Within r2SCAN, K2NaYCl6 [R-3, No. 148] (-3% (0001) biaxial strain) is found to have an energy at which optical absorption first reaches 10 per micrometre of 6.055 eV, a R at 589 nm of 6.645 %, a refractive index at 589 nm of 1.695, an optical constant k at λ = 589 nm of 0.000, a refractive index at 193 nm of 2.161 and an optical constant k at λ = 193 nm of 0.945. TiNi4 [R-3m, No. 166] was studied in PBEsol, where its softest optical mode frequency at q = 0 (negative if unstable) equals 72.37 cm⁻¹. Within r2SCAN, Ta8Ru3Zn [P4/mmm, No. 123] (pressure: 8 GPa) is found to have a calculated E_gap of 0.0 eV. Within HSE03, Sr5Te4Se [C2/m, No. 12] is found to have a calculated minimum direct band gap of 2.806 eV. Within vdW-DF-cx, Co2Ag3Al3 [P4/mmm, No. 123] (pressure: 5 GPa) is found to have an electronic density of states near the Fermi level (within about 0.2 eV) of 0.500 states/eV per atom, a spin polarisation near the Fermi level of 7.18 % and a maximum local spin moment of 0.322 μB. Within r2SCAN, Mn2Pt2Ni7 [C2/m, No. 12] is found to have an electronic density of states near the Fermi level (within about 0.4 eV) of 0.796 states/eV per atom, a spin polarisation near the Fermi level of -51.97 % and a maximum local spin moment of 3.614 μB. BaLaPd2As2 [P-3m1] was studied in r2SCAN, where its volume equals 24 A^3/atom. Within MS2, BaNb2O6 [Pmma] (+1.6% biaxial strain in the (010) plane) is found to have a calculated E_gap of 2.1 eV. Experiment gives unstrained BaNb2O6 (C2221) a band gap of 3.84 eV (powder, diffuse reflectance). Within HSE06+D3(BJ), CN6O [Pnma, No. 62] (pressure: 2 GPa) is found to have a calculated minimum direct band gap of 4.699 eV and a median photon energy of the optical transitions of 7.760 eV. Within N12-SX, Mg4TeSeS10 [P-1, No. 2] (pressure: 3 GPa) is found to have an electronic density of states near the Fermi level (within about 0.4 eV) of 0.126 states/eV per atom. Cd5HgS3Se3 [P3m1] was studied in HSE06@PBE, where its calculated minimum direct band gap equals 1.183 eV. BaCuNiF6 [C2] was studied in PBEsol+DMFT, where its maximum long-time d-shell magnetic moment in the paramagnetic phase equals 1.927 μB and its largest instantaneous d-electron local moment equals 1.945 μB. ZrTi3Si3Ge [Pm, No. 6] was studied in PET-MAD-S 1.6 (machine-learned potential), where its softest optical mode frequency at q = 0 (negative if unstable) equals 133.1 cm⁻¹. Within DSH, Na3Nb2S11 [C2/c, No. 15] is found to have a calculated minimum direct band gap of 2.787 eV. Within r2SCAN, Hf6CuTe2 [P-62m, No. 189] is found to have an electronic density of states near the Fermi level (within about 0.2 eV) of 0.419 states/eV per atom. Within TASK, Ga2S2Te [I41md, No. 109] (under uniaxial strain of +1% in the [100] direction) (remark: doubtful: the cell may not be fully relaxed) is found to have an electron effective mass of 0.53 m_e.